Computed values

Crystal; Symmetry; System; experiment; Functional; Remark; Result
Hg₂Cd₂SeSTe₂; Pmm2, #25; -1% biaxial strain parallel to (001); -; Stillinger-Weber (force field); -; "energy relative to the unstrained cell 1.171 meV/atom; mean in-plane stress, positive in tension -0.630 GPa"
CdCu₃S₄; P3m1, #156; -; -; PET-MAD-S 1.6 (machine-learned potential); -; energy of formation -0.36 eV per atom
Co₂BiNO₆; Cmcm, #63; -; -; PBE+U; -; volume 12.0 Å³ per atom
tetragonal strontium tungstate; -; +3.6% strain along the [001] axis, no transverse cell relaxation; -; DFT (PBEsol); -; "hole mass (harmonic mean over directions) 2.500 m_e; energy relative to the unstrained cell 5.058 meV/atom; uniaxial stress, positive in tension 3.367 GPa"
SiGe; P2/c, #13; +4.5% biaxial strain parallel to (001); -; DFT (PBE); -; "density of states within about 0.2 eV of the Fermi level 0.401 states/eV per atom; energy relative to the unstrained cell 32.46 meV/atom; mean in-plane stress, positive in tension 5.757 GPa"
GeSc₂SeTe₃; Imm2, #44; -3.6% biaxial strain parallel to (001); -; DFT (PBE); -; "lattice constant a 5.603 Å; lattice constant b 5.678 Å; lattice constant c 11.82 Å; density 5.512 g/cm³; mean distance to the nearest neighbour 2.737 Å; shortest distance from Se to its first shell of neighbours 2.533 Å"
Mo2GeC; P-4m2; -; -; DFT (PBE); -; calculated band gap 0.00 eV
Mn₂Tc₂O₇; I4₁/amd, #141; -; -; PBE+U; -; net moment 0.00 μB per atom
RbLiTa₂O₆; Pmm2, #25; [100] axis strained uniaxially by -1%; -; DFT (PBEsol); -; mean electron mass 0.45 electron masses
W₃MoSe₈; Pmm2, #25; -; -; PBE+D3(BJ); -; "lattice constant a 3.280 Å; lattice constant b 12.77 Å; lattice constant c 5.682 Å; density 8.923 g/cm³; mean distance to the nearest neighbour 2.533 Å; shortest distance from Mo to its first shell of neighbours 2.530 Å"
ottemannite tin sesquisulfide; -; +3% biaxial strain parallel to (010); unstrained Sn2S3 (Pnma): band gap = 1.1 eV; r2SCAN meta-GGA; -; calculated band gap 0.88 eV
Ti₂RuFeO₆; R3, #146; -; -; r2SCAN meta-GGA; doubtful: so small a gap may close between the k-points; calculated band gap 0.06 eV
L12 Pt3Ga; Pm-3m; -0.75% uniaxial strain along [111]; unstrained Pt3Ga (P4/mbm): volume = 14.76 Å³/atom (diffraction); PET-OMat-S (machine-learned potential); -; volume 15.2 Å³ per atom
Mn6GaBi; P-6m2; +1.6% uniaxial strain along [0001], other dimensions held; -; DFT (PBE); -; "density of states within about 0.2 eV of the Fermi level 0.898 states/eV per atom; spin polarisation near the Fermi level -3.77 %; largest spin moment on one atom 1.943 μB"
NiAs-type titanium arsenide; P6₃/mmc, #194; (0001) plane strained biaxially by +1.6%, remaining dimensions unchanged; -; r2SCAN meta-GGA; -; lowest optical phonon at the zone centre (negative if imaginary) 183.3 cm⁻¹
SiSb; Fm3̄m, #225; -; -; DFT (PBE); -; "density of states within about 0.2 eV of the Fermi level 0.440 states/eV per atom; mean Fermi velocity 14.04 10⁵ m/s; energy relative to the P-6m2 structure -340.5 meV/atom"
SnSi₃; Pmma, #51; [010] axis strained uniaxially by +3%; -; SevenNet-0 (machine-learned potential); -; "energy relative to the unstrained cell 4.937 meV/atom; uniaxial stress, positive in tension 2.291 GPa"
CsRbPtCl₆; F4̄3m, #216; P = 4 GPa; -; HSE06@PBE; -; calculated smallest direct gap 2.919 eV
ScInN2; P4/mmm; -; -; optB88-vdW; doubtful: the gap is so narrow that the bands may be inverted; hole mass (harmonic mean over directions) 0.539 m_e
W₂Ni; Fm3̄m, #225; -; -; DFT (PBE); -; energy of formation 0.79 eV per atom
CrSBr (chromium sulfur bromide); -; freestanding sheet, uniaxial strain εyy = -1.2%, y in-plane and ⊥ shortest lattice vector; -; MS2; -; net moment 1.00 μB per atom
InAlN₂; Cm, #8; -; -; DFT (PBE); doubtful; hole mass (harmonic mean over directions) 0.535 m_e
CaHgOS; P6₃mc, #186; +1.6% biaxial strain parallel to (0001); -; r2SCAN meta-GGA; -; volume 20.2 Å³ per atom
rock-salt barium selenide; Fm3̄m, #225; +3.6% strain along the [111] axis, no transverse cell relaxation; -; DFT (PBEsol); -; "mean distance to the nearest neighbour 3.314 Å; shortest distance from Ba to its first shell of neighbours 3.314 Å; longest distance from Ba to its first shell of neighbours 3.314 Å"